Calculated properties

Within DFT (r2SCAN), the (001) surface of SrMgAu (Pnma) (17.8 Å film) is found to have a surface energy σ of 0.70 J m-2.
Within r2SCAN+rVV10, Ni substituting for Pd in La2PdAs2 (P63/mmc) (1 in 6) is found to have a substitution energy of 0.70 eV.
The (0001) face of ilmenite zinc metastannate (14.0 Å thick film) was studied in DFT-LDA, where its computed bandgap equals 1.73 eV. Measurements on bulk ZnSnO3 (R-3) find an optical gap of 3.7 eV (at an unstated temperature, by optical absorption).
Within r2SCAN+SOC, the (110) face of MoRh (P4/mmm, tetragonal) (11.5 Å thick film) is found to have a work function φ of 4.47 eV.
CaY₂Al₉ (R3̄m, rhombohedral) was studied in HSE12, where its DOS within ~0.4 eV of E_F equals 0.341 states/eV per atom.
Ti_V in CoVO₄ (C2/m, monoclinic) (on 1 of 6 sublattice sites) was studied in DFT (PBEsol), where its substitution energy equals -0.66 eV.
The (11-20) surface of HfZrC (P3m1) (6.5 Å film) was studied in DFT (PBEsol), where its surface energy σ equals 2.52 J m-2.
Within DFT (PBEsol), La2TaNbO8 (C2) is found to have a ΔE_f of -3.30 eV atom⁻¹.
AlGeO₃ (P3̄1m, trigonal) was studied in MACE-MPA-0 (machine-learned potential), where its softest optical mode frequency at q = 0 (negative if unstable) equals 188.1 1/cm.
Within PET-MAD-S 1.6 (machine-learned potential), S substituting for Cl (site 4 of 4) in W2NCl8 (P-1) (1 in 24) (remark: doubtful: it includes the strain energy of another functional's geometry) is found to have a substitution energy of 0.96 eV.
Within hybrid DFT (HSE06), Ge₂Sb₄S₃Te₅ (Cm, monoclinic) is found to have a computed energy gap between occupied and unoccupied states of 0.091 eV.
Within DFT-LDA, Hf substituting for V in V4Cr3Ir (P4/mmm) (1 in 16) is found to have a DOS within ~0.4 eV of E_F of 0.658 states/eV per atom.